| compound | space group | case | functional | remark | result | experimental value |
|---|---|---|---|---|---|---|
| tetragonal SrRuO₃ | I4/mcm | (110) biaxial strain, ε = +1.5% | GGA-PBEsol | - | average DOS within approximately ±0.2 eV of the Fermi level 0.526 states/eV per atom; DOS spin polarization near EF -18.80 %; largest local spin magnetic moment μ_spin 1.154 Bohr magnetons; E_strain 5.577 meV per atom; average in-plane stress (σxx + σyy)/2 (tensile > 0) 5.167 GPa | unstrained SrRuO3 (perovskite, Pnma): ordered moment 1.4 μB (for Ru, neutron diffraction) |
| Ti₃C₂F | P4̄m2 | - | GGA-PBE | - | average DOS within approximately ±0.2 eV of the Fermi level 0.831 states/eV per atom | - |
| CuCdSb | F-43m | - | MS2 | - | average DOS within approximately ±0.2 eV of the Fermi level 0.294 states/eV per atom; mean Fermi velocity ⟨vF⟩ 8.617 10⁵ m/s | - |
| B₄N₃Sb | Pmm2 | - | LDA | - | average DOS within approximately ±0.2 eV of the Fermi level 0.267 states/eV per atom | - |
| Ni3In2Sb2 | C2/m | - | GGA-PBE | - | average DOS within approximately ±0.2 eV of the Fermi level 0.493 states/eV per atom | - |
| VNbO₄ | I4̄m2 | - | GGA-PBEsol | - | average DOS within approximately ±0.2 eV of the Fermi level 0.571 states/eV per atom; largest local spin magnetic moment μ_spin 1.646 Bohr magnetons; energy difference ΔE with respect to the Pc phase 42.35 meV per atom | - |
| LiAuB₂C₂ | P3̄m1 | - | GGA-PBEsol | - | average DOS within approximately ±0.2 eV of the Fermi level 0.268 states/eV per atom | - |
| Fe₄Co₃Pt | Cmmm | -1% [010] uniaxial strain | GGA-PBE | - | average DOS within approximately ±0.2 eV of the Fermi level 0.986 states/eV per atom; DOS spin polarization near EF -69.63 %; largest local spin magnetic moment μ_spin 2.816 Bohr magnetons; E_strain 0.193 meV per atom; uniaxial stress (tension positive) -0.719 GPa | - |
| WSnSe₄ | - | two-dimensional structure | LDA | - | average DOS within approximately ±0.2 eV of the Fermi level 0.461 states/eV per atom | - |
| NbSiC₂ | P6₃mc | - | AM05 | - | average DOS within approximately ±0.2 eV of the Fermi level 0.420 states/eV per atom | - |
| Co | Fm-3m | +1.2% biaxial strain in the (001) plane | r²SCAN | - | average DOS within approximately ±0.2 eV of the Fermi level 0.654 states/eV per atom; mean Fermi velocity ⟨vF⟩ 5.330 10⁵ m/s; DOS spin polarization near EF -61.24 %; largest local spin magnetic moment μ_spin 1.909 Bohr magnetons; E_strain 2.428 meV per atom; average in-plane stress (σxx + σyy)/2 (tensile > 0) 2.794 GPa | Co (cubic close-packed (fcc), nanocrystalline, Fm-3m): ordered moment 1.8 μB (film, 21.6 nm, for Co, 300 K, SQUID magnetometry) |
| VMoSe₃Te | P3m1 | - | LDA | - | average DOS within approximately ±0.2 eV of the Fermi level 0.462 states/eV per atom; DOS spin polarization near EF -26.95 %; largest local spin magnetic moment μ_spin 0.573 Bohr magnetons | - |
| Ga₂Al₂N₃Sb | Pm | - | GGA-PBEsol | - | average DOS within approximately ±0.2 eV of the Fermi level 0.103 states/eV per atom | - |
| Ba₃Mg₂Bi₃ | P4̄m2 | at the lattice parameters of Ba₃La₂Bi₃ | GGA-PBE | - | average DOS within approximately ±0.2 eV of the Fermi level 0.508 states/eV per atom | - |
| K₂Ge₂CS | P3m1 | - | GGA-PBE | - | average DOS within approximately ±0.2 eV of the Fermi level 0.711 states/eV per atom | - |
| HfCrNO | R3m | - | LAK | - | average DOS within approximately ±0.2 eV of the Fermi level 0.351 states/eV per atom; mean Fermi velocity ⟨vF⟩ 3.045 10⁵ m/s; DOS spin polarization near EF -98.22 %; largest local spin magnetic moment μ_spin 1.390 Bohr magnetons | - |
| HfZr₂CN₂ | P3m1 | +2.4% [0001] uniaxial strain | GGA-PBEsol | - | average DOS within approximately ±0.2 eV of the Fermi level 0.281 states/eV per atom; E_strain 7.861 meV per atom; uniaxial stress (tension positive) 8.810 GPa | - |
| NbSe₂ | R3̄m | at the lattice parameters of NbS₂ | r2SCAN+rVV10 | - | average DOS within approximately ±0.2 eV of the Fermi level 0.534 states/eV per atom; mean Fermi velocity ⟨vF⟩ 5.237 10⁵ m/s | - |
| CaF2-type NiSi₂ | - | -0.75% [110] uniaxial strain | GGA-PBE | - | average DOS within approximately ±0.2 eV of the Fermi level 0.303 states/eV per atom; mean Fermi velocity ⟨vF⟩ 6.840 10⁵ m/s; E_strain 0.274 meV per atom; uniaxial stress (tension positive) -0.933 GPa | - |
| CoAg | P-6m2 | -2% uniaxial strain along [11-20] | WC | - | average DOS within approximately ±0.2 eV of the Fermi level 1.125 states/eV per atom; mean Fermi velocity ⟨vF⟩ 3.058 10⁵ m/s; DOS spin polarization near EF -73.96 %; largest local spin magnetic moment μ_spin 1.789 Bohr magnetons | - |
| epsilon-Fe₃N | - | - | WC | - | average DOS within approximately ±0.2 eV of the Fermi level 0.939 states/eV per atom; DOS spin polarization near EF -31.91 %; largest local spin magnetic moment μ_spin 1.859 Bohr magnetons | ordered moment 2.2 μB (powder, for Fe, 4.2 K, time-of-flight neutron diffraction) |
| HfSi3C2Ge2 | Pm | - | r²SCAN | - | average DOS within approximately ±0.2 eV of the Fermi level 0.080 states/eV per atom | - |
| Ni₂Sn | P6₃/mmc | - | LDA | - | average DOS within approximately ±0.2 eV of the Fermi level 0.610 states/eV per atom | - |
| TaPdGe | P4/nmm | - | GGA-PBEsol | - | average DOS within approximately ±0.2 eV of the Fermi level 0.639 states/eV per atom | - |
| YNiC2 | Amm2 | - | LDA (VWN) | - | average DOS within approximately ±0.2 eV of the Fermi level 0.329 states/eV per atom; mean Fermi velocity ⟨vF⟩ 3.494 10⁵ m/s | - |
| CaY | Pm3̄m | -2% [110] uniaxial strain | GGA-PBEsol | - | average DOS within approximately ±0.2 eV of the Fermi level 1.698 states/eV per atom; mean Fermi velocity ⟨vF⟩ 2.310 10⁵ m/s | - |
| MnZnAsF | P3m1 | at 6 GPa | GGA-PBE | - | average DOS within approximately ±0.2 eV of the Fermi level 0.302 states/eV per atom; mean Fermi velocity ⟨vF⟩ 3.860 10⁵ m/s; DOS spin polarization near EF -24.69 %; largest local spin magnetic moment μ_spin 3.941 Bohr magnetons | - |
| Na₂Ta₂P₃Cl₃ | Amm2 | - | GGA-PBE | - | average DOS within approximately ±0.2 eV of the Fermi level 0.390 states/eV per atom | - |
| WCrN₂ | P3m1 | - | SCAN | - | average DOS within approximately ±0.2 eV of the Fermi level 0.313 states/eV per atom; DOS spin polarization near EF 49.30 %; largest local spin magnetic moment μ_spin 2.049 Bohr magnetons | - |
| Fe2Co | R32 | -2.25% biaxial strain in the (0001) plane, other dimensions held | SCAN | - | average DOS within approximately ±0.2 eV of the Fermi level 1.255 states/eV per atom | - |
| ZrWS4 | P-6m2 | +1% biaxial strain in the (0001) plane | r²SCAN | doubtful: the average over energy may be far from the value at the Fermi level itself, and can even change the other way | average DOS within approximately ±0.2 eV of the Fermi level 0.173 states/eV per atom | - |
| Ta5SbAs3 | Cm | -1% biaxial strain in the (001) plane | GGA-PBEsol | - | average DOS within approximately ±0.2 eV of the Fermi level 0.317 states/eV per atom; E_strain 3.199 meV per atom; average in-plane stress (σxx + σyy)/2 (tensile > 0) -2.834 GPa | - |